Computed values

crystal  space group  system  functional  remark  mean atomic volume [Å³/atom]  measured
tetragonal ordered W$_{0.5}$Mo$_{0.5}$O$_3$  P4/mmm  -  PET-MAD-S 1.6 (machine-learned potential)  -  13.6  -
SrPbTi2O6  P4/mmm  -  r²SCAN  -  12.1  -
monoclinic zirconia  -  pressurized to 12 GPa  PBEsol  -  10.8  ZrO2 (P21/c) at ambient pressure: volume 11.74 Å³/atom (diffraction)
rock-salt vanadium carbide  -  -  PBEsol  -  8.8  volume 9.14 Å³/atom (diffraction)
MoReS4  P-6m2  -  rev-vdW-DF2  -  17.7  -
trigonal TiO$_2$ (titanium dioxide)  P3$_1$21  [0001] axis strained uniaxially by -0.75%  GFN1-xTB (tight binding)  -  17.0  unstrained TiO2 (P42/mnm): volume 10.38 Å³/atom (diffraction)
tetragonal GeZr$_3$O$_8$  I4/mmm  -  SevenNet-l3i5 (machine-learned potential)  -  10.9  GeZr3O8 (I-42m): volume 10.91 Å³/atom (diffraction)
orthorhombic Fe$_2$PtNi$_5$  Cmmm  -  MACE-MPA-0 (machine-learned potential)  -  11.9  -
BaAg2SnSe4  I222  +3% uniaxial strain along [001]  MACE-MPA-0+D3(BJ) (machine-learned potential)  -  27.5  unstrained BaAg2SnSe4 (I222): volume 27.81 Å³/atom (298 K, diffraction)
hexagonal AlB$_3$N$_4$  P$\bar{6}$m2  pressurized to 4 GPa  r2SCAN+D3(BJ)  -  9.7  -
hexagonal ordered Sc$_{0.75}$Al$_{0.25}$N  P$\bar{6}$m2  -  PET-MAD-S 1.6 (machine-learned potential)  -  12.5  -
trigonal ordered CdSe$_{0.5}$Te$_{0.5}$  P3m1  -  r2SCAN+rVV10+SOC  -  31.4  -
cubic ordered Al$_{0.75}$Ga$_{0.25}$As  P$\bar{4}$3m  +3% isotropic strain within the (111) plane  SevenNet-l3i5 (machine-learned potential)  -  24.7  -
hexagonal TiMoRu$_6$  P$\bar{6}$m2  -  PBEsol  -  13.8  -
Co2AgPd  P-6m2  +1.6% uniaxial strain along [1-100]  PBE  -  14.0  -
rhombohedral ZnBi$_2$SnO$_6$  R3  [11$\bar{2}$0] axis strained uniaxially by +1%  MACE-MPA-0 (machine-learned potential)  -  14.1  -
orthorhombic ordered Ba$_{0.5}$Sr$_{0.5}$Zr$_{0.5}$Ti$_{0.5}$O$_3$  Pmm2  [001] axis strained uniaxially by -0.75%  rigid-ion Morse (force field)  doubtful  13.4  -
tetragonal lead titanate  -  [100] axis strained uniaxially by -1.2%  PBEsol  -  12.8  unstrained PbTiO3 (P4mm): volume 12.67 Å³/atom (158 K, diffraction)
double perovskite Ba$_2$CaMoO$_6$  -  -1.5% isotropic strain within the (001) plane  PET-OMat-S (machine-learned potential)  -  14.9  unstrained Ba2CaMoO6 (Fm-3m): volume 14.71 Å³/atom (diffraction)
1T'-molybdenum ditelluride  -  [010] axis strained uniaxially by -1%  rev-vdW-DF2  -  25.6  unstrained MoTe2 (P63/mmc): volume 24.96 Å³/atom (diffraction)
tetragonal MoW$_2$N$_3$  I4/mmm  -  PBE  -  10.4  -
cubic PtCoSi  F$\bar{4}$3m  -  SevenNet-0 (machine-learned potential)  -  14.1  -
trigonal Mg$_6$SSe$_4$Te  P3m1  -  MACE-MPA-0 (machine-learned potential)  -  27.6  -
orthorhombic NbWO$_5$  Amm2  +1.2% isotropic strain within the (001) plane  PBEsol  -  13.7  -
ZrNF  F-43m  -  PBEsol  doubtful  11.4  -
rock-salt InN  Fm-3m  -  AM05  -  12.9  InN (P63mc): volume 15.39 Å³/atom (diffraction)
Hf3SnO8  P4/mmm  -  PBE  -  11.1  -
hexagonal Pd$_3$VCrBi$_4$  P6$_3$/mmc  -  PBE  -  21.4  -
CdZnGa4O8  F-43m  -  MACE-MPA-0 (machine-learned potential)  -  11.4  -
rutile tin dioxide  -  -  PBE+D3(BJ)  -  12.3  volume 11.91 Å³/atom (diffraction)
tetragonal NbZrO$_4$  P$\bar{4}$m2  -1.2% isotropic strain within the (001) plane  SevenNet-0 (machine-learned potential)  -  11.2  -
tetragonal LaCuOS (lanthanum copper oxysulfide)  P4/nmm  -  WC  -  16.4  volume 17.00 Å³/atom (diffraction)